{"compound": "Be3La2P4", "space_group": "P-6m2", "method": "AM05", "V/N [Å^3/atom]": 22}
{"compound": "Al2W3", "space_group": "C2/m", "method": "DFT-PBEsol", "V/N [Å^3/atom]": 15}
{"compound": "GaSb2Sc", "space_group": "P3m1", "method": "PET-OMAD-S+D3(BJ) (machine-learned potential)", "V/N [Å^3/atom]": 30}
{"compound": "CrFeB8", "space_group": "C2/m", "method": "PET-OMat-S (machine-learned potential)", "V/N [Å^3/atom]": 7}
{"compound": "ordered InP0.25As0.5Sb0.25", "space_group": "R3m", "method": "GFN1-xTB (tight binding)", "V/N [Å^3/atom]": 29}
{"compound": "yttrium niobate", "space_group": "P-4m2", "system": "P = 16 GPa", "expt.": "YNbO4 (C2/c) at ambient pressure: volume = 12.22 Å³/atom (diffraction)", "method": "MACE-MPA-0 (machine-learned potential)", "V/N [Å^3/atom]": 11}
{"compound": "silica", "space_group": "Ima2", "system": "biaxially strained by +0.8% in the (001) plane", "expt.": "unstrained SiO2 (P3121): volume = 12.58 Å³/atom (diffraction)", "method": "DFT-PBEsol", "V/N [Å^3/atom]": 19}
{"compound": "CrMg2MoO8", "space_group": "Amm2", "system": "-2.25% [100] uniaxial strain", "method": "DFT-PBEsol", "V/N [Å^3/atom]": 12}
{"compound": "ScGe2SbTe5", "space_group": "P3m1", "method": "rVV10", "V/N [Å^3/atom]": 31}
{"compound": "AlB3N4", "space_group": "Imm2", "method": "r2SCAN+D3(BJ)", "V/N [Å^3/atom]": 10}
{"compound": "HfWSi4", "space_group": "F222", "method": "MACE-MPA-0 (machine-learned potential)", "V/N [Å^3/atom]": 15}
{"compound": "ordered CdS0.5Se0.5", "space_group": "P3m1", "method": "PBE+D3", "V/N [Å^3/atom]": 27}
{"compound": "silicon diselenide", "space_group": "P-3m1", "expt.": "SiSe2 (Ibam): volume = 28.28 Å³/atom (diffraction)", "method": "rev-vdW-DF2", "V/N [Å^3/atom]": 22}
{"compound": "Er2MgNi2", "space_group": "P4/mbm", "method": "DFT-PBE", "V/N [Å^3/atom]": 20}
{"compound": "ordered Ba0.5Ca0.5TiO3", "space_group": "Amm2", "system": "biaxially strained by +2% in the (001) plane", "method": "PET-OMAD-S (machine-learned potential)", "V/N [Å^3/atom]": 12}
{"compound": "zeta-Ta4C3", "space_group": "R-3m", "method": "DFT-PBEsol", "V/N [Å^3/atom]": 12}
{"compound": "Sn2Ge2STe3", "space_group": "Cm", "system": "-1% biaxial strain in the (010) plane", "method": "DFT-PBE", "V/N [Å^3/atom]": 28}
{"compound": "lithium metaphosphate", "space_group": "R-3c", "expt.": "LiPO3 (P21/c): volume = 11.91 Å³/atom (diffraction)", "method": "MACE-MPA-0 (machine-learned potential)", "V/N [Å^3/atom]": 11}
{"compound": "AgCdHf2", "space_group": "P4mm", "system": "biaxially strained by +3% in the (001) plane", "method": "DFT-PBE", "V/N [Å^3/atom]": 21}
{"compound": "rock-salt zirconium nitride", "space_group": "Fm-3m", "system": "biaxially strained by -1.2% in the (001) plane", "expt.": "unstrained ZrN (Fm-3m): volume = 11.99 Å³/atom (diffraction)", "method": "DFT-PBEsol", "V/N [Å^3/atom]": 12}
{"compound": "layered perovskite strontium orthotitanate", "system": "biaxially strained by -2% in the (110) plane", "expt.": "unstrained Sr2TiO4 (I4/mmm): volume = 13.58 Å³/atom (diffraction)", "method": "DFT-PBE", "V/N [Å^3/atom]": 14}
{"compound": "LaO6Sr2Ta", "space_group": "Pmm2", "method": "SevenNet-0 (machine-learned potential)", "V/N [Å^3/atom]": 18}
{"compound": "In2GaAlO6", "space_group": "P-6m2", "system": "-3% uniaxial strain along [11-20]", "method": "MACE-MPA-0 (machine-learned potential)", "V/N [Å^3/atom]": 12}
{"compound": "InGa3N3Sb", "space_group": "P3m1", "system": "-2.4% biaxial strain in the (0001) plane", "method": "rVV10", "V/N [Å^3/atom]": 16}
{"compound": "2H-SiC", "space_group": "P63mc", "system": "+0.75% biaxial strain in the (0001) plane", "expt.": "unstrained SiC (P63mc): volume = 10.34 Å³/atom (diffraction)", "method": "DFT-PBEsol", "V/N [Å^3/atom]": 11}
{"compound": "TaSi4C5", "space_group": "P3m1", "method": "DFT-PBEsol", "V/N [Å^3/atom]": 11}
{"compound": "Ir4Cd", "space_group": "R-3m", "system": "+1.5% biaxial strain in the (0001) plane", "method": "DFT-PBEsol", "V/N [Å^3/atom]": 15}
{"compound": "Cu2Sb2Sr", "space_group": "P4/nmm", "system": "biaxially strained by -0.5% in the (001) plane", "method": "rev-vdW-DF2", "V/N [Å^3/atom]": 23}
{"compound": "Cs4SnS4", "space_group": "P-43m", "system": "-0.75% uniaxial strain along [110]", "method": "DFT-PBE", "V/N [Å^3/atom]": 40}
{"compound": "ordered HgSe0.25Te0.75", "space_group": "P-43m", "system": "-2.4% [111] uniaxial strain", "method": "Stillinger-Weber (force field)", "V/N [Å^3/atom]": 32}
{"compound": "potassium tetrafluoroaurate", "space_group": "I4/mcm", "expt.": "volume = 17.01 Å³/atom (diffraction)", "method": "DFT-PBE", "V/N [Å^3/atom]": 18}
{"compound": "AlAs3Ga2", "space_group": "Imm2", "system": "+1% [010] uniaxial strain", "method": "GFN1-xTB (tight binding)", "V/N [Å^3/atom]": 23}